Calculated properties

Within DFT-PBEsol, AlCuAg$_{2}$ (#123) (at 4 GPa) (remark: without LO-TO splitting) is found to have a highest optical phonon frequency at Γ of 275 1/cm.

Zn$_{2}$HgMgS$_{4}$ (#156) was studied in PET-OMat-S (machine-learned potential) (remark: without LO-TO splitting), where its highest optical phonon frequency at Γ equals 364 1/cm.

Within PET-MAD-S 1.6+D3(BJ) (machine-learned potential), AlSc$_{5}$N$_{6}$ (#12) (remark: without LO-TO splitting) is found to have a highest optical phonon frequency at Γ of 717 1/cm.

naquite (FeSi) was studied in DFT (LDA) (remark: without LO-TO splitting), where its highest optical phonon frequency at Γ equals 487 1/cm. When FeSi (P213) is measured, the highest zone-centre phonon is 436 cm⁻¹ (cubic B20, Raman scattering).

Nb$_{2}$LiKO$_{6}$ (#146) was studied in MACE-MPA-0+D3(BJ) (machine-learned potential) (remark: without LO-TO splitting), where its highest optical phonon frequency at Γ equals 880 1/cm.

CoPt2Si6 (Immm) was studied in PET-OMat-S (machine-learned potential) (remark: without LO-TO splitting), where its highest optical phonon frequency at Γ equals 396 1/cm.

Mg2HgSeTe2 (I-4m2) was studied in PET-MAD-S 1.6 (machine-learned potential) (remark: without LO-TO splitting), where its highest optical phonon frequency at Γ equals 289 1/cm.

Within PBE+D3(BJ), a nanosheet of InSe (remark: without LO-TO splitting) is found to have a highest optical phonon frequency at Γ of 226 1/cm.

Within SevenNet-0 (machine-learned potential), Ge2InGa3S8 (C222) (remark: without LO-TO splitting) is found to have a highest optical phonon frequency at Γ of 326 1/cm.

Within DFT-PBEsol, Sr2ZrTiO6 (P4mm) (remark: without LO-TO splitting) is found to have a highest optical phonon frequency at Γ of 810 1/cm.

Within PET-OMAD-S (machine-learned potential), Cu$_{2}$BaPAs (#99) (remark: without LO-TO splitting) is found to have a highest optical phonon frequency at Γ of 292 1/cm.

Within SevenNet-l3i5 (machine-learned potential), Sn$_{2}$SbAuTe$_{5}$ (#156) (remark: without LO-TO splitting) is found to have a highest optical phonon frequency at Γ of 152 1/cm.

Within MACE-MPA-0 (machine-learned potential), Fe$_{2}$BiAlO$_{6}$ (#146) (remark: without LO-TO splitting) is found to have a highest optical phonon frequency at Γ of 579 1/cm.

ZnKP (#194) was studied in revPBE (remark: without LO-TO splitting), where its highest optical phonon frequency at Γ equals 295 1/cm.

Within PET-OMAD-S+D3(BJ) (machine-learned potential), Al$_{2}$Ga$_{3}$P$_{3}$As$_{2}$ (#160) (remark: without LO-TO splitting) is found to have a highest optical phonon frequency at Γ of 456 1/cm.

Within DFT (r2SCAN), ordered Ge$_{0.5}$Si$_{0.5}$O$_{2}$ (#20) (+1% biaxial strain in the (010) plane) (remark: without LO-TO splitting) is found to have a highest optical phonon frequency at Γ of 1123 1/cm.